With r²SCAN, we obtain for Sr₂Cu₂Al (R-3m, #166) (-2.4% (0001) biaxial strain) a strain normal to the (0001) plane of 0.032 %.
Calculations on Na₂CoS₂ (Ibam, #72) with GGA-PBEsol yield an energy of formation of -0.74 eV per atom.
Calculations on Sc2CS (R-3m) with GGA-PBEsol yield an energy of formation of -1.40 eV per atom.
With r²SCAN-L, we obtain for Si2GeSn (P2/m) (+1% biaxial strain in the (010) plane) an energy relative to the unstrained cell of 2.129 meV/atom and a mean in-plane stress, positive in tension of 1.467 GPa.
Calculations on C₈H₃₂N₄O₁₆P₄ (I-4, #82) (P = 4 GPa) with SevenNet-l3i5+D3(BJ) (machine-learned potential) yield a lowest optical phonon at the zone centre (negative if imaginary) of 55.84 cm⁻¹.
With GGA-PBEsol, we obtain for FeIr₃ (Pm-3m, #221) (+1.5% [110] uniaxial strain) a density of states within about 0.4 eV of the Fermi level of 1.109 states/eV per atom, a largest spin moment on one atom of 2.297 μB, an energy relative to the unstrained cell of 4.418 meV/atom and a uniaxial stress, positive in tension of 6.960 GPa.
Calculations on Ti6AgAu (Pm-3) with EAM (force field) yield a volume of 18.4 Å³ per atom.
With MN15-L, we obtain for NbNi2 (Fd-3m) (-1.6% biaxial strain in the (001) plane) a density of states within about 0.2 eV of the Fermi level of 1.661 states/eV per atom.
With GGA-PBEsol, we obtain for MoWO6 (P4mm) (-2.4% uniaxial strain along [110], other dimensions held) a calculated smallest direct gap of 0.350 eV.
Calculations on Hf4ZrSe8Te2 (P3m1) (at 4 GPa) with r²SCAN+rVV10 yield a lattice constant a of 3.723 Å, a lattice constant c of 30.02 Å, a density of 7.795 g/cm³, a mean distance to the nearest neighbour of 2.672 Å, a shortest distance from Hf to its first shell of neighbours of 2.624 Å and a longest distance from Hf to its first shell of neighbours of 2.846 Å.
Calculations on spinel copper thiochromite (Fd-3m input geometry) with SCAN yield a density of states within about 0.4 eV of the Fermi level of 0.329 states/eV per atom and a largest spin moment on one atom of 2.850 μB.
Calculations on VTiSi₄ (F222, #22) (+1.5% (001) biaxial strain) with MACE-MPA-0 (machine-learned potential) yield a volume of 13.5 Å³ per atom.
With GGA-PBEsol, we obtain for Ni5InCu4Bi2 (Cm) (on the lattice of Ni5AgCu4Bi2) a density of states within about 0.4 eV of the Fermi level of 0.547 states/eV per atom.
With PET-OMat-S+D3(BJ) (machine-learned potential), we obtain for Ag₂HfSO₆ (Fm-3m, #225) a longitudinal speed of sound in a polycrystal of 6.192 km/s, a transverse speed of sound in a polycrystal of 3.177 km/s and an elastic Debye temperature of 482.5 K.
With GGA-PBEsol, we obtain for CaFeOTe (Cmcm, #63) a net moment of 0.00 μB per atom.
Calculations on SrFeAlSe₄ (P4/nbm, #125) with r²SCAN yield a volume of 27.1 Å³ per atom.
With GGA-PBEsol, we obtain for In₄SiO₈ (C2/m, #12) (constrained to the Y₄SiO₈ lattice) (remark: doubtful) a hole mass (harmonic mean over directions) of 5.299 m_e.
With HSE, we obtain for Pb₇S₃SeTe₃ (R3m, #160) (remark: doubtful: it includes the strain energy of another functional's geometry) an energy of formation of -0.50 eV per atom.
Experimentally, unstrained MnCo2Ge (Fm-3m) has a saturation moment per atom of 1.25 μB (polycrystal, 4.2 K, magnetisation at 70 kOe). Calculations on Heusler MnCo₂Ge ((001)-plane biaxial strain: +3%, cell clamped out of plane) with r²SCAN yield a net moment of 1.27 μB per atom.
Calculations on Mo₂WPt₆Cu₃ (Cmmm, #65) (+2% (001) biaxial strain) with HSE yield a density of states within about 0.4 eV of the Fermi level of 0.379 states/eV per atom.
Calculations on GeAsSe (Pnna, #52) (+0.75% (001) biaxial strain) with CAM-B3LYP yield a calculated band gap of 5.03 eV.
With HSE06+D3, we obtain for Sn4GeS4Se6 (P3m1) (+3.6% uniaxial strain along [0001]) a lattice constant a of 3.696 Å, a lattice constant c of 32.20 Å, a density of 5.011 g/cm³, a mean distance to the nearest neighbour of 2.602 Å, a shortest distance from Se to its first shell of neighbours of 2.570 Å and a longest distance from Se to its first shell of neighbours of 2.670 Å.
With TASK, we obtain for V₂MoO₈ (Cmm2, #35) (-1.5% [100] uniaxial strain) a mean electron mass of 1.13 electron masses.
With GGA-PBEsol, we obtain for CuAg₂VS₃Se (Cm, #8) a lowest optical phonon at the zone centre (negative if imaginary) of 48.00 cm⁻¹.